trigonal MoSeTe [P3m1], P3m1 order with 14% unlike pairs by r2SCAN (remark: doubtful: it includes the strain energy of another functional's geometry) -> ΔE vs. P-6m2 order -2.978 meV per atom
orthorhombic aluminum niobate (AlNbO4) [Cmmm] by LDA -> distance from niobium to the furthest atom in its first coordination sphere 1.972 Å
hexagonal ordered Si0.5Ge0.5 [P63/mmc] by LDA -> compression modulus 85 GPa
trigonal CaCd2As2 [P-3m1] by r2SCAN -> density 5.673 g/cm^3, average nearest-neighbour interatomic distance 2.782 Å, lattice parameter along the a axis 4.412 Å, lattice constant c 7.202 Å, average nearest-neighbor distance at the 4-coordinate Cd site 2.747 Å; vs experimental value: density 5.74 g/cm³ (CaAl2Si2 type, X-ray density, X-ray diffraction), a = 4.391, c = 7.184 Å (diffraction)
tetragonal Sr2HfTiO6 [P4mm], +3% biaxial strain in the (001) plane by MACE-MPA-0+D3(BJ) (machine-learned potential) -> volume 13.6 Å^3/atom
orthorhombic ordered SnS1.5Se0.5 [Imm2], +2.4% uniaxial strain along [100], other dimensions held by HSE06@PBE -> calculated minimum vertical band gap 1.646 eV
RuCoSi2 [P4/mmm], +1.5% biaxial strain in the (001) plane by PBEsol -> lattice parameter along the a axis 2.918 Å, lattice constant c 5.474 Å, density 7.699 g/cm^3, average nearest-neighbour interatomic distance 2.453 Å, minimum first-shell distance around Ru 2.526 Å, distance from ruthenium to the furthest atom in its first coordination sphere 2.918 Å
tetragonal ordered GeS0.5Se0.5 [P4/mmm] by rev-vdW-DF2 -> volume 21.2 Å^3/atom